* MgGaTlSe2Te2 (space group C2): r²SCAN volume per atom 31 Å³/atom
* Nb2O5 (space group C2/m): MACE-MPA-0 (machine-learned potential) (remark: doubtful: it relaxed to a cell whose proportions differ from the given one's by over 8%) volume per atom 19 Å³/atom [measured: volume = 14.64 Å³/atom (diffraction)]
* Co2ZnGe2 (space group P-3m1): HISS volume per atom 13 Å³/atom
* ordered Mg0.5Zn0.5O (space group P-6m2), +2% biaxial strain in the (10-10) plane: DFT-LDA volume per atom 11 Å³/atom
* Ga4N3P (space group Pm): HSE volume per atom 13 Å³/atom
* CuHf2Bi3 intermetallic (space group P-4m2): OFR2 volume per atom 23 Å³/atom
* CaPdAl6 (space group P4/mmm), -2.4% biaxial strain in the (001) plane: LAK volume per atom 19 Å³/atom
* MoSi2-type Ti2Pd (space group I4/mmm): DFT-LDA volume per atom 15 Å³/atom [measured: volume = 16.00 Å³/atom (diffraction)]
* LiGaSe2 (lithium gallium selenide) (space group P-4m2): GGA-PBEsol volume per atom 23 Å³/atom [measured: LiGaSe2 (Pna21): volume = 22.98 Å³/atom (diffraction)]
* SnZrSi2O7 (space group C2): SevenNet-0 (machine-learned potential) volume per atom 13 Å³/atom
* ordered Sn0.5Ge0.5As (space group I-42d): HSE volume per atom 25 Å³/atom
* Ti3Ir intermetallic (space group Cmcm): HSE volume per atom 16 Å³/atom [measured: Ti3Ir (Pm-3n): volume = 15.64 Å³/atom (diffraction)]
* GaAl2PAs2 (space group P3m1), -1.2% biaxial strain in the (0001) plane: PBEsol+D3 volume per atom 21 Å³/atom
* Ba2Nb2O7 (barium niobium oxide) (space group C2/m), at 8 GPa: r²SCAN volume per atom 15 Å³/atom
* Cs2Hg3Hf2S8 (cesium mercury hafnium sulfide) (space group P-1): HSE12s volume per atom 31 Å³/atom
* Al3Ge (space group Fm-3m): SCAN+rVV10 volume per atom 17 Å³/atom
* GaAsO4 (space group I41/amd): MACE-MPA-0 (machine-learned potential) volume per atom 11 Å³/atom [measured: GaAsO4 (P3121): volume = 13.63 Å³/atom (293 K, diffraction)]
* MgBeSn2P2As2 (space group P1), +3% biaxial strain in the (001) plane: PET-OMat-S (machine-learned potential) volume per atom 25 Å³/atom
* Rb2NaInI3Cl (space group Pm): HSE volume per atom 42 Å³/atom
* Ga2SeS (space group R3m), +1% uniaxial strain along [1-100]: rVV10 volume per atom 24 Å³/atom
* chalcopyrite CuTlTe2, -1% biaxial strain in the (001) plane: r²SCAN+SOC volume per atom 31 Å³/atom
* Y3RhZn2 intermetallic (space group P4/mmm): HSE volume per atom 22 Å³/atom
* B2NP (space group P3m1), at 16 GPa: SCAN volume per atom 8 Å³/atom
* Hg3SeTe2 (space group Imm2): MS-B86bl volume per atom 34 Å³/atom
* HfTaGe (hafnium tantalum germanide) (space group I4/mmm): HSE volume per atom 18 Å³/atom
* Y3ZnHgIn (space group I4/mmm): PET-OMat-S (machine-learned potential) volume per atom 25 Å³/atom
* AuPt (space group Pmmn): HSE volume per atom 16 Å³/atom
* Mg2Si2PSbAs2 (space group C2), -3% biaxial strain in the (001) plane: MACE-MPA-0 (machine-learned potential) volume per atom 24 Å³/atom
* h-BN (space group P63/mmc): DFT-LDA volume per atom 9 Å³/atom [measured: volume = 9.04 Å³/atom (diffraction)]
* CsIn2ClBr2 (space group I4/mmm): PET-MAD-S 1.6 (machine-learned potential) volume per atom 39 Å³/atom
* LiScSTe (space group P3m1): LDA+SOC volume per atom 22 Å³/atom
* Zr2InN (space group P63/mmc), -0.75% biaxial strain in the (0001) plane: PET-OMat-S (machine-learned potential) volume per atom 18 Å³/atom